First-principles data

| Formula | Symmetry | System | Method | Remark | Result | measured |
|---|---|---|---|---|---|---|
| K$_2$TiN$_2$ | No. 164 | ε$_{biax}$ = +2.4% in the (0001) plane | r²SCAN+rVV10 | - | volume 19 Å³ per atom | - |
| BeHgZn3Se5 | #44 | - | DFT (PBEsol) | - | energy of formation -0.6 eV per atom | - |
| NaNbS$_2$ | No. 187 | ε$_{biax}$ = -2% in the (0001) plane | r²SCAN+D3(BJ) | - | volume 17 Å³ per atom | unstrained NaNbS2 (P63/mmc): volume = 17.81 Å³/atom (diffraction) |
| Ca$_2$BiSbO$_6$ | No. 12 | - | DFT (PBEsol) | - | calculated smallest direct gap 2.743 eV | - |
| Li2MgY3S6 | C2/m | - | PET-OMat-S (machine-learned potential) | - | volume 20 Å³ per atom | - |
| ZrTaW2C4 | C2/m | - | optB88-vdW | - | calculated band gap 0.0 eV | - |
| Pb$_4$Zn$_2$Se$_5$Te | No. 164 | - | r²SCAN+SOC | - | energy of formation -0.5 eV per atom | - |
| defect chalcopyrite CdAl2Se4 | I-4 | - | SevenNet-0+D3(BJ) (machine-learned potential) | - | volume 25 Å³ per atom | volume = 25.20 Å³/atom (diffraction) |
| MgLa$_2$ZrO$_6$ | No. 148 | ε$_{biax}$ = +1% in the (0001) plane | hybrid DFT (HSE06) | - | lattice constant a 5.796 Å; lattice constant c 13.69 Å; density 6.120 g/cm³; mean distance to the nearest neighbour 2.145 Å; shortest distance from O to its first shell of neighbours 2.087 Å; longest distance from O to its first shell of neighbours 2.099 Å | - |
| Fe$_3$GeO$_4$ | No. 121 | at 6 gigapascals | DFT (PBEsol) | not the ground state | net moment 1.5 μB per atom | - |
| Mg2NbO3 | C2/m | - | TASK | doubtful: a missing or small moment may come from starting with too little spin, or none | density of states within about 0.4 eV of the Fermi level 0.309 states/eV per atom | - |
| ErTiSi | No. 129 | ε$_{biax}$ = +2.4% in the (110) plane | MACE-MPA-0 (machine-learned potential) | - | energy relative to the unstrained cell 17.01 meV/atom; mean in-plane stress, positive in tension 5.311 GPa | - |
| C18H12Br4 | P-1 | - | rVV10 | doubtful | hole mass (harmonic mean over directions) 0.491 m_e | - |
| AlAsSiS | No. 156 | ε$_{biax}$ = -0.5% in the (0001) plane | HSE06+D3 | - | calculated smallest direct gap 2.886 eV; hole mass (harmonic mean over directions) 0.551 m_e; median energy of the optical transitions 5.888 eV; energy relative to the unstrained cell 0.565 meV/atom; mean in-plane stress, positive in tension -0.756 GPa | - |
| beta-copper aluminum oxide | - | - | hybrid DFT (HSE06) | - | calculated band gap 1.9 eV | - |
| Ga2F3 | C2/m | at 8 GPa | DFT (PBEsol) | - | volume 13 Å³ per atom | - |
| BiAsO$_4$ (bismuth arsenate) | No. 141 | - | MACE-MPA-0 (machine-learned potential) | - | volume 15 Å³ per atom | BiAsO4 (P21/c): volume = 13.35 Å³/atom (diffraction) |
| In$_4$N$_3$P | No. 160 | - | DFT (PBEsol) | - | energy of formation 0.0 eV per atom | - |
| WSe$_2$ (tungsten diselenide) | No. 205 | at 8 gigapascals | HSEsol | - | calculated band gap 0.0 eV | WSe2 (P63/mmc): band gap = 1.2 eV (n-type) |
| C10H4Br4N2 | Cc | at 2 GPa | rVV10 | - | volume 13 Å³ per atom | C10H4Br4N2 (Cc) at ambient pressure: volume = 15.21 Å³/atom (110 K, diffraction) |
| Fe$_4$IrCoSi$_2$ | No. 115 | - | DFT (PBEsol) | - | density of states within about 0.2 eV of the Fermi level 0.465 states/eV per atom; spin polarisation near the Fermi level 4.47 %; largest spin moment on one atom 2.650 μB; orbital moment of the most magnetic element 0.037 μB | - |
| Hf$_2$PdNi$_3$Al$_2$ | No. 156 | - | DFT (r2SCAN) | - | volume 15 Å³ per atom | - |
| W$_2$HfS$_5$Te | No. 8 | - | r²SCAN+rVV10 | doubtful: it includes the strain energy of another functional's geometry | energy of formation -1.0 eV per atom | - |
| AuCu$_2$Sn$_3$ | No. 194 | - | hybrid DFT (HSE06) | doubtful: it includes the strain energy of another functional's geometry | energy of formation -0.1 eV per atom | - |
| Cd3ZnSe4 | P-43m | on the lattice of Cd3ZnS4 | GW (G0W0 from HSE06) | - | calculated smallest direct gap 2.373 eV | - |
| Rb$_2$MnI$_6$ | No. 225 | using the K$_2$MnI$_6$ cell parameters | vdW-DF2 | - | net moment 0.3 μB per atom | - |
| As$_2$Te$_3$ (arsenic telluride) | No. 62 | - | rev-vdW-DF2 | doubtful: it relaxed to a cell whose proportions differ from the given one's by over 8% | volume 30 Å³ per atom | As2Te3 (C2/m): volume = 28.47 Å³/atom (diffraction) |
| PtAl$_3$ | No. 194 | - | DFT (r2SCAN) | - | density 7.290 g/cm³; mean distance to the nearest neighbour 2.510 Å; lattice constant a 4.364 Å; lattice constant c 7.625 Å; mean distance from the Pt site to its 11 nearest neighbours 2.691 Å | - |
| NaOsOBr$_4$ | No. 12 | - | r²SCAN+D3(BJ) | - | density 5.491 g/cm³; mean distance to the nearest neighbour 2.396 Å; lattice constant a 13.02 Å; lattice constant b 3.681 Å; lattice constant c 7.261 Å; β of the conventional cell 107.4 ° | - |
| LuSb2O4Cl | #123 | - | hybrid DFT (HSE06) | - | calculated band gap 1.7 eV | - |
| Ca$_2$ScAg$_4$Ge$_3$ | No. 115 | using the Ca$_2$ScPd$_4$Ge$_3$ cell parameters | MACE-MPA-0 (machine-learned potential) | - | bulk modulus 97 GPa | - |
| C$_{12}$H$_{11}$Cl$_3$CoN$_6$ | No. 2 | - | PBEsol+DMFT | - | largest lasting moment of a d shell in the paramagnet 2.836 μB; largest instantaneous moment of a d shell 2.868 μB | - |